DFT results

PBE run on potassium hexachlorotungstate(IV) (K2WCl6) in Fm-3m finished: energy of formation = -1.34 eV/atom; vs expt.: formation enthalpy -1359 kJ/mol, or -1.565 eV/atom (298 K, combustion calorimetry)
SevenNet-l3i5 (machine-learned potential) run on NbAg in Cmme finished: energy of formation = 0.08 eV/atom
r2SCAN run on Ge3Sn3N8 in Pm (remark: doubtful: it includes the strain energy of another functional's geometry) finished: energy of formation = 0.09 eV/atom
PBEsol run on Se1 Sn1 Te1, freestanding sheet finished: energy of formation = -0.16 eV/atom
LDA run on Pt5NiGe2Si2 in Cm finished: energy of formation = -0.55 eV/atom
PBEsol run on Ni1 Sc1 Zn2 in Fm-3m finished: energy of formation = -0.33 eV/atom
LDA run on LiIn3 in Pm-3m finished: energy of formation = -0.19 eV/atom
PBE+U run on Ba1 O4 Sc1 V1 in Cmcm finished: energy of formation = -2.87 eV/atom
r2SCAN run on YNbO4 in P21/c finished: energy of formation = -3.41 eV/atom
BLYP+D3(BJ) run on cubic distrontium silicide in Fm-3m finished: energy of formation = -0.54 eV/atom; vs expt.: Sr2Si (Pnma): formation enthalpy -0.4115 eV/atom (powder, 298 K, Knudsen effusion mass spectrometry and weight loss)
PET-OMat-S (machine-learned potential) run on Al1 Ga1 N2 in P3m1 finished: energy of formation = -0.99 eV/atom
r2SCAN run on CsPbBr3 in Amm2 (remark: doubtful: it includes the strain energy of another functional's geometry) finished: energy of formation = -1.60 eV/atom
LDA run on CdSnO2 in P4/nmm finished: energy of formation = -1.09 eV/atom
PBE run on baddeleyite-type hafnia finished: energy of formation = -3.46 eV/atom; vs expt.: formation enthalpy -1144.7 kJ/mol (monoclinic, 298 K)
SevenNet-l3i5 (machine-learned potential) run on C1 N1 Nb2 in Pmmm, Pmmm-type ordering finished: energy of formation = -0.74 eV/atom
SevenNet-0+D3(BJ) (machine-learned potential) run on HgZn5S4Se2 in Cm finished: energy of formation = -0.68 eV/atom
PBEsol run on rock-salt germanium monosulfide in Fm-3m finished: energy of formation = -0.27 eV/atom; vs expt.: GeS (orthorhombic, Pnma): formation enthalpy -0.358 eV/atom
PBE run on TiZrC2 in P4/mmm finished: energy of formation = -0.81 eV/atom
PET-OMat-S (machine-learned potential) run on As1 Cl1 Ta1 in P-6m2 (remark: doubtful: it includes the strain energy of another functional's geometry) finished: energy of formation = -0.49 eV/atom
PBEsol run on Al2 N5 Sc3 in Immm finished: energy of formation = -1.71 eV/atom
r2SCAN run on HfNbO4 in P-4m2 finished: energy of formation = -3.16 eV/atom
LDA run on La2 Sc1 Tl9 in P-3m1 (remark: doubtful: it includes the strain energy of another functional's geometry) finished: energy of formation = -0.36 eV/atom
PBE run on Ag3Bi2AsSe6 in P-3m1 finished: energy of formation = -0.19 eV/atom
PBEsol run on Ag1 Ca1 Mg1 N1 in F-43m finished: energy of formation = 0.19 eV/atom